DFT results

Within a calculation of effective masses (r²SCAN on HSE06's structure, without spin-orbit coupling), Zn2PN3 (space group Cmc21, no. 36) is found to have an abs(Ec↑ − Ec↓) of 0.00 eV, an energy of the next band above the CBM at the same k-point, relative to the CBM of 1.98 eV, a minimum VB1–VB2 splitting over states near the VBM of 0.03 eV, a lowest hole effective mass in any crystal direction of 0.67 m_e, a highest hole effective mass in any crystal direction of 1.85 m_e and an absolute VBM offset between spin channels of 0.00 eV. A (11-20) slab of zinc monosulfide (ZnS) (space group P63mc, no. 186) was studied in band alignment in G0W0 (on r²SCAN's bands), where its quasiparticle ionisation energy (IE) from G_0W_0 equals 7.36 eV and its G0W0 electron affinity of the most stable surface equals 3.64 eV. Experiment gives ZnS (phase not stated) an ionisation energy of 7.5 eV (photothreshold) and an electron affinity of 3.9 eV (300 K). Within DFT (r2SCAN), a (20-21) slab of ω-zirconium (space group P6/mmm, no. 191) is found to have a WF of 3.19 eV. When Zr (phase not stated) is measured, the work function is 4.12 eV (Richardson value, thermionic emission). A (102) slab of Ag2BeSiTe4 (space group I-4, no. 82) was studied in r²SCAN+rVV10, where its electron affinity Eea calculated with a semilocal XC functional equals 4.08 eV and its ionization energy (IE) calculated with a semilocal XC functional equals 5.33 eV. Within r²SCAN+U, Mn2V3O8 (space group C2/m, no. 12) is found to have a bulk modulus B0 of 149 GPa. Within DFT (r2SCAN), a (110) slab of Nb2MoSi (space group P42/nbc, no. 133) is found to have a WF of 3.57 eV. A (010) slab of Pb3O2Br2 (space group C2/m, no. 12) was studied in DFT (r2SCAN), where its NH3 adsorption energy ΔE_ads in the molecular state from r2SCAN equals -0.69 eV. A neutral missing In atom (V_In) in Ag2In2TeSe3 (space group C2, no. 5) (In-rich) was studied in DFT (r2SCAN), where its formation energy E_f equals 3.43 eV. Sr2PdGa (space group R3m) was studied in r²SCAN+rVV10, where its V/N equals 33.3 Å3/atom. Within DFT (r2SCAN), CaMgAu (space group Pnma, no. 62) is found to have a magnetization M of 0.00 μ_B/atom. Within DFT (r2SCAN), Cu48Sn15Sb (space group Fmm2, no. 42) is found to have a ρ of 9.13 g cm⁻³, an E_compound − E_competing phases of 33 meV per atom, a cohesive energy of 3.69 eV/atom and an electronic density of states at the Fermi level N(EF) of 0.24 per eV per atom. Within r²SCAN+rVV10, orthorhombic zinc germanium dinitride (space group Pna21, no. 33) is found to have a ρ of 6.12 g cm⁻³, an E_compound − E_competing phases of -235 meV per atom and a cohesive energy of 4.23 eV/atom. Within DD-r²SCANH with spin-orbit coupling, CdAl4P4Se (space group R3m, no. 160) is found to have a calculated energy band gap of 2.47 eV. Within r²SCAN+rVV10, Ag2BeSiS4 (space group Pc, no. 7) is found to have a V/N of 19.0 Å3/atom. Interstitial Br in scheelite-type BaMoO4 (space group I41/a) was studied in the study of a defect (r²SCAN, against HSE06's band edges, with one trapped carrier's self-interaction removed), where its ΔHf of the defect at EF = E_VBM + Eg/2 in its most favorable growth limit equals 3.36 eV and its ΔEf of the interstitial (EF at mid-gap, μ of the pure element) equals 2.28 eV. Zr8TiNb7C16 (space group P-1, no. 2) was studied in DFT (r2SCAN), where its ΔHf equals -0.86 eV/atom. A (010) slab of TmAgW2O8 (space group P2/c, no. 13) was studied in DFT (r2SCAN), where its surface formation energy equals 0.40 J/m². Within DFT (r2SCAN), Sc24Ge8CN16 (space group P-6m2, no. 187) (no spin) is found to have a V/N of 13.8 Å3/atom. SrHf4N6 (space group Cmcm, no. 63) was studied in r²SCANh, where its calculated energy band gap equals 1.46 eV. A (21-30) slab of Zn2Ga2O5 (space group P63/mmc, no. 194) was studied in DFT (r2SCAN), where its surface formation energy equals 1.04 J/m². Li2CdSiSe4 (space group I-4, no. 82) was studied in r²SCAN+rVV10, where its ρ equals 4.08 g cm⁻³, its E_compound − E_competing phases equals 7 meV per atom and its cohesive energy equals 3.47 eV/atom. Sr3AlAs3 (space group Cmce) was studied in hybrid DFT (HSE06), where its calculated minimum direct band gap equals 1.58 eV. Within hybrid DFT (HSE06), magnesium metaniobate (MgNb2O6) (space group P42/mnm, no. 136) is found to have a calculated minimum direct band gap of 3.62 eV and a calculated band gap in the presence of spin-orbit coupling of 3.58 eV. Experimentally, MgNb2O6 (Pbcn) has an optical gap of 4.2 eV (single crystal, 15 K, optical absorption edge). Within DFT (r2SCAN), KTb2CuS4 (space group Cmcm, no. 63) is found to have a V/N of 22.9 Å3/atom. Experiment gives it a volume of 22.82 Å³/atom (diffraction). Within a search for hops corrected in HSE06 (with a learned potential, which alone relaxed some or all structures), calcium scandium oxide (CaSc2O4) (space group Pnma, no. 62) (ion: H, by: interstitial, directions: 3) (remark: here with no correction for the supercell's size) is found to have a HSE06-calculated migration energy Em for 3D diffusion of H_i of 0.951 eV. A neutral O vacancy in CuMg2IrO6 (space group P1) (O-rich) was studied in DFT (r2SCAN), where its formation energy E_f equals 2.72 eV. Within r²SCAN+rVV10, a neutral missing Hf atom (V_Hf) in hafnium triselenide (HfSe3) (space group P21/m, no. 11) (Hf-rich) is found to have a formation energy E_f of 6.23 eV. MgInGaS4 (space group I-4, no. 82) was studied in hybrid DFT (HSE06), where its calculated energy band gap equals 3.35 eV. brannerite-type magnesium metavanadate was studied in hybrid DFT (HSE06), where its calculated minimum direct band gap equals 4.07 eV. Ruddlesden-Popper Sr2TiO4 (space group I4/mmm) was studied in derived from r²SCAN+rVV10, and from the RPA on the lowest face (on RPBE's orbitals, with r²SCAN+rVV10's relaxation), where its KIc (Griffith, RPA) equals 0.579 MPa √m. NdCu6In6 (space group Immm, no. 71) was studied in DFT (r2SCAN), where its V/N equals 17.7 Å3/atom. Within DFT (r2SCAN), a (001) slab of CoAlSi (space group P21/m, no. 11) (no spin) is found to have a WF of 3.90 eV.